Computed values

When Mg3P2 in No. 164 is calculated with r²SCAN, the hole mass (harmonic mean over directions) is 0.357 m_e.
We ran EAM (force field) on hcp Ni in No. 194 and found that its shear modulus (Hill average) is 79.61 GPa, its Young's modulus (Hill average) is 205.1 GPa, its energy relative to the fcc structure is 20.44 meV/atom, its Poisson's ratio (Hill average) is 0.288, its longitudinal speed of sound in a polycrystal is 5.427 km/s and its transverse speed of sound in a polycrystal is 2.961 km/s. When Ni (Fm-3m) is measured, the shear modulus is 77 GPa (annealed), the Poisson's ratio is 0.31 (293 K), the longitudinal speed of sound is 5.63 km/s (polycrystal, 293 K) and the transverse speed of sound is 3 km/s (approximate). When Ni (fcc, Fm-3m) is measured, the Young's modulus is 200 GPa (298 K).
We ran PET-OMat-S (machine-learned potential) on Na2MgSn in P63/mmc (-1.5% biaxial strain in the (0001) plane) and found that its volume is 27.4 Å³/atom. Experimentally, unstrained Na2MgSn (P63/mmc) has a volume of 27.85 Å³/atom (293 K, diffraction).
When SiSn in No. 15 (+1% biaxial (001) strain at constant perpendicular cell length) is calculated with GGA-PBE, the lowest optical phonon at the zone centre (negative if imaginary) is 58.59 cm⁻¹.
We ran r²SCAN on HfTiO4 in Pmn21 (at 20 GPa) and found that its lattice constant a is 3.046 Å, its lattice constant b is 9.273 Å, its lattice constant c is 4.472 Å, its density is 7.636 g/cm³ and its mean distance to the nearest neighbour is 1.946 Å. Experiment gives HfTiO4 (Pbcn) at ambient pressure a density of 7.21 g/cm³.
We ran GLLB-SC on a 2D sheet of In2Sb2S3Te2Se and found that its hole mass (harmonic mean over directions) is 0.571 m_e.
We ran GGA-PBE on MgGeO3 in C2/m (remark: doubtful: it includes the strain energy of another functional's geometry) and found that its formation energy is -2.09 eV/atom. Experimentally, MgGeO3 (phase not stated) has a formation enthalpy of -1208.3 kJ/mol (298 K).
We ran PET-MAD-S 1.6 (machine-learned potential) on HfSnO4 in R-3m and found that its volume is 10.8 Å³/atom.
When ZrMgLi2O4 in No. 119 is calculated with rigid-ion Morse (force field) (remark: without LO-TO splitting), the highest zone-center phonon is 825 cm-1.
When ZrO2 in Pca21 is calculated with r²SCAN, the density is 5.987 g/cm³, the mean distance to the nearest neighbour is 2.068 Å, the lattice constant a is 5.286 Å, the lattice constant b is 5.073 Å, the lattice constant c is 5.098 Å and the shortest distance from Zr to another atom is 2.038 Å. Experimentally, ZrO2 (Pca21) has a = 5.26, b = 5.068, c = 5.077 Å (diffraction, on the paper's own axes). Experimentally, ZrO2 (monoclinic, P21/c) has a density of 5.7 g/cm³.
We ran GGA-PBEsol on a 2D sheet of Sb and found that its mean in-plane Young's modulus of the sheet is 33.83 N/m.
When hexagonal diamond Si in No. 194 (under uniaxial strain of -0.5% in the [1-100] direction) is calculated with GGA-PBEsol, the mean transverse strain is 0.100 %.
When Al2NiLa in No. 65 (+1.5% (001) biaxial strain) is calculated with SevenNet-l3i5 (machine-learned potential), the volume is 20.6 Å³/atom.
We ran SevenNet-l3i5 (machine-learned potential) on SiGe3O8 in No. 47 and found that its energy relative to the Immm order is 9.903 meV/atom.
When NaBr in Fm-3m (on the lattice of NaCl) is calculated with GW (G0W0 from PBE), the calculated band gap is 7.27 eV. Experiment gives unstrained NaBr (NaCl structure, Fm-3m) a band gap of 7.5 eV (approximate value).
We ran PBE+D3 on KO4Cl in F-43m (at 4.5 GPa) and found that its volume is 15.5 Å³/atom. In experiments on KO4Cl (F-43m) at ambient pressure, the volume is 17.37 Å³/atom (diffraction).
When HfReTe4 in No. 156 is calculated with LDA, the magnetic moment is 0.12 μB/atom.
When Zr3HfO8 in No. 15 is calculated with SevenNet-0+D3(BJ) (machine-learned potential), the volume is 11.4 Å³/atom.
When SnPt2S6 in P-31m (-1% biaxial strain in the (0001) plane) is calculated with HSE06@PBE, the calculated band gap is 1.68 eV.
When TiMo2WSe8 in No. 187 is calculated with vdW-DF-cx, the density of states within about 0.4 eV of the Fermi level is 0.187 states/eV per atom.
When VMoC2 in No. 164 is calculated with LDA, the density of states within about 0.2 eV of the Fermi level is 0.711 states/eV per atom and the mean Fermi velocity is 3.154 10⁵ m/s.
When Bi5SbS6 in P3m1 is calculated with LDA, the formation energy is -0.30 eV/atom.
When chalcopyrite ZnGeAs2 (-0.5% (110) biaxial strain) is calculated with GGA-PBEsol, the lattice constant a is 5.657 Å, the lattice constant c is 11.14 Å, the density is 5.365 g/cm³, the mean distance to the nearest neighbour is 2.432 Å, the shortest distance from As to its first shell of neighbours is 2.430 Å and the longest distance from As to its first shell of neighbours is 2.443 Å. Measurements on unstrained ZnGeAs2 (chalcopyrite, I-42d) find a = 5.672, c = 11.153 Å (298 K) and a density of 5.327 g/cm³ (X-ray).
When WGe2 in No. 139 (under uniaxial strain of -0.75% in the [001] direction) is calculated with PW91, the calculated band gap is 0.00 eV.
We ran PBE+D3(BJ) on K3SI in No. 146 and found that its lowest optical phonon at the zone centre (negative if imaginary) is 30.60 cm⁻¹.
When CuPt-ordered InGaSb2 in R3m (+0.75% biaxial strain in the (0001) plane) is calculated with r²SCAN, the energy relative to the unstrained cell is 1.078 meV/atom and the mean in-plane stress, positive in tension is 0.718 GPa.
We ran rev-vdW-DF2 on NbW3Se8 in P-6m2 and found that its volume is 20.9 Å³/atom.
When PbB2GeO6 in R-3 (-0.5% biaxial strain in the (0001) plane) is calculated with CHGNet 0.3.0 (machine-learned potential), the energy relative to the unstrained cell is 0.458 meV/atom and the mean in-plane stress, positive in tension is -1.326 GPa.
When Sn2SbNbO6 in No. 25 is calculated with GGA-PBE, the electron effective mass is 0.61 m_e.
When AlGaPSb in No. 25 (in the unit cell of GaAlAsSb) is calculated with SevenNet-0 (machine-learned potential), the lowest optical phonon at the zone centre (negative if imaginary) is 91.25 cm⁻¹.
When TaLi2AsO6 in No. 148 is calculated with LDA (remark: doubtful: it includes the strain energy of another functional's geometry), the formation energy is -2.46 eV/atom.
When MnCd2O4 in No. 69 (pressurized to 2.5 GPa) is calculated with r²SCAN, the largest spin moment on one atom is 2.688 μB.